DFT results

crystal & space group & functional & result & measured \\
\hline
Sr$_{2}$Mn$_{2}$NiAs$_{2}$O$_{2}$ & #139 & r2SCAN meta-GGA & crystal density 5.62 g/cm^3; decomposition energy (negative if stable) 155 meV/atom; E$_{coh}$ 4.36 eV/atom; total density of states (TDOS) at E$_{F}$ 0.19 per eV per atom & - \\
K2NiSe2 & Ibam & r2SCAN meta-GGA & crystal density 3.42 g/cm^3; decomposition energy (negative if stable) 7 meV/atom; E$_{coh}$ 3.24 eV/atom & - \\
KCoP & P4/nmm & r2SCAN meta-GGA & total magnetic moment per atom 0.00 μB/atom & - \\
Cs2KYCl6 & Fm-3m & r²SCAN+rVV10 & total magnetic moment per atom 0.00 μB/atom & - \\
reidite (ZrSiO4) & I41/a & r2SCAN meta-GGA & crystal density 5.15 g/cm^3; decomposition energy (negative if stable) 69 meV/atom; E$_{coh}$ 6.97 eV/atom & density 5.19 g/cm³ (scheelite type) \\
PCl$_{4}$ & #8 & r²SCAN+D4 & calculated lowest direct bandgap 2.82 eV & - \\
Zn$_{3}$Ta$_{2}$O$_{8}$ & #15 & r²SCANh & total magnetic moment per atom 0.00 μB/atom & - \\
KHSO4 & P212121 & r2SCAN meta-GGA & mean atomic volume 14.2 A^3/atom & KHSO4 (Pbca): volume 13.95 Å³/atom (diffraction) \\
Rh3Tl4Bi2 & I4/mcm & r2SCAN meta-GGA & mean atomic volume 22.1 A^3/atom & - \\
BaMnSi & #129 & r2SCAN meta-GGA & relative increase in magnetic moments upon 1% volume expansion 0.13 % & - \\
RbMn2P2H & C2/m & r2SCAN meta-GGA & transport spin polarization for the optimal current direction 0.0 %; largest altermagnetic band splitting 0.00 eV; mean altermagnetic band splitting 0.000 eV & - \\
CaLaCu & #11 & r2SCAN meta-GGA & maximum local magnetic moment 0.13 μ_B; magnetization 0.07 T; absolute value of the spin polarization at E$_{F}$ 12 %; lowest energy among non-FM spin configurations, referenced to FM 35 meV per magnetic atom & - \\
beryllium metaphosphate (BeP$_{2}$O$_{6}$) & #12 & HSE06 hybrid DFT & calculated bandgap energy 8.18 eV & - \\
calcite-type lutetium borate & - & HSE06 hybrid DFT & E$_{form}$ -3.20 eV/atom & - \\
UIr & #199 & r2SCAN meta-GGA & E$_{form}$ -0.59 eV/atom & - \\
Li2BaS2 & I4/mmm & r²SCANh & mean atomic volume 20.3 A^3/atom & - \\